Computed values

tetragonal TaNbNi$_{2}$Ga$_{2}$ (No. 115); PBE0-1/3 (remark: doubtful: it includes the strain energy of another functional's geometry); mixing energy relative to TaNiGa and NbNiGa in the F$\bar{4}$3m structure -0.333 meV/atom
BaNiLiGa (R3m); PET-OMat-S (machine-learned potential); G$_{H}$ 10.25 GPa; E$_{VRH}$ 28.06 GPa; elastic stiffness constant C$_{11}$ 70.11 GPa; elastic stiffness constant C$_{12}$ 42.30 GPa; elastic stiffness constant C$_{13}$ 19.58 GPa; elastic stiffness constant C$_{33}$ 41.25 GPa
monoclinic Y$_{3}$LuO$_{8}$ (No. 8); MACE-MPA-0 (machine-learned potential); speed of sound (shear waves, polycrystal) 3.027 km s⁻¹; elastic Debye temperature θ$_{D}$ 430.3 K
monoclinic SnGe$_{5}$S$_{2}$Te$_{4}$ (No. 8), -1% uniaxial strain along [100]; HSE06 hybrid DFT; computed bandgap energy 0.70 eV
monoclinic Cd$_{3}$Hg$_{3}$Se$_{2}$Te$_{4}$ (No. 8), +2.4% uniaxial strain along [010]; Stillinger-Weber (force field) (remark: without LO-TO splitting); top zone-centre optical mode 233 cm-1
monoclinic SrV$_{2}$O$_{6}$ (No. 12); r2SCAN meta-GGA; lowest q = 0 optical phonon frequency ν$_{opt}$ (minus sign if imaginary) 86.65 cm-1; mean electronic dielectric constant ε$_{∞}$ 4.556; directionally averaged long-wavelength refractive index 2.135
tetragonal Ti$_{3}$In$_{2}$Al (No. 123); rMS-RPBEl; formation energy from the elements -0.30 eV atom⁻¹
orthorhombic SiGa (No. 38); DFT (PBEsol); formation energy from the elements 0.16 eV atom⁻¹
delafossite CuGaO$_{2}$, -0.8% uniaxial strain along [0001]; r2SCAN meta-GGA; average volume per atom 10.9 A^3/atom; vs measured: unstrained CuGaO2 (R-3m): volume 11.32 Å³/atom (diffraction)
cubic ZrCr$_{2}$Mn (No. 216); r2SCAN meta-GGA (remark: without LO-TO splitting); top zone-centre optical mode 271 cm-1
tetragonal Hf$_{4}$C$_{3}$N (No. 123); r2SCAN meta-GGA; average volume per atom 12.3 A^3/atom
orthorhombic Ba$_{2}$F$_{5}$ (No. 72); HSE06 hybrid DFT; electronic density of states near the Fermi level (within about 0.4 eV) 0.292 states/eV per atom